TiRu5Si4 in P4/mmm, (110) surface, 6.2 Å film
functional: r2SCAN+SOC
theoretical VBM–CBM gap: 0.0 eV

(0001) Cu$_{3}$Si surface in P6$_{3}$/mmc, No. 194, thickness t = 10.2 Å
functional: HSEsol
theoretical VBM–CBM gap: 0.0 eV

YHBrI in P63mc, sheet, 1 layer
functional: HSE06+D3
theoretical VBM–CBM gap: 4.4 eV

LaLuO$_{3}$ in R-3, No. 148
functional: r2SCAN
theoretical VBM–CBM gap: 4.3 eV
experimental value: LaLuO3 (perovskite, Pnma): optical gap = 5.6 eV

Hf5RuRh4, (110) film, about 9 Å thick, with Ni for the outermost Rh
functional: vdW-DF2
theoretical VBM–CBM gap: 0.0 eV

(101) PtTe surface in P4$_{2}$/mmc, No. 131, thickness t = 3.4 Å
functional: HSE06
theoretical VBM–CBM gap: 0.0 eV
experimental value: bulk PtTe (R-3m): band gap = 0 eV (a metal, no gap)

(110) AgCu$_{4}$Zn$_{5}$ surface in P4/mmm, No. 123, thickness t = 6.0 Å
functional: HSE06
theoretical VBM–CBM gap: 0.0 eV

(001) MnTe$_{2}$ surface in Pa-3, No. 205, thickness t = 12.6 Å
functional: HSE06
theoretical VBM–CBM gap: 0.0 eV

(311) AuIn$_{2}$ surface in Fm-3m, No. 225, thickness t = 11.8 Å
functional: HSE06
theoretical VBM–CBM gap: 0.0 eV
experimental value: bulk AuIn2 (Fm-3m): band gap = 0 eV (a metal, no gap)

YbCuSb in P6$_{3}$mc, No. 186
functional: HSE06
remark: 4f levels left out
theoretical VBM–CBM gap: 0.0 eV

(100) ordered Rb$_{0.5}$Li$_{0.5}$Br surface in Immm, No. 71, thickness t = 10.7 Å
functional: HSE06
theoretical VBM–CBM gap: 5.0 eV

(010) Y$_{6}$PtZn$_{5}$ surface in Cmmm, No. 65, thickness t = 7.4 Å
functional: HSE06
theoretical VBM–CBM gap: 0.0 eV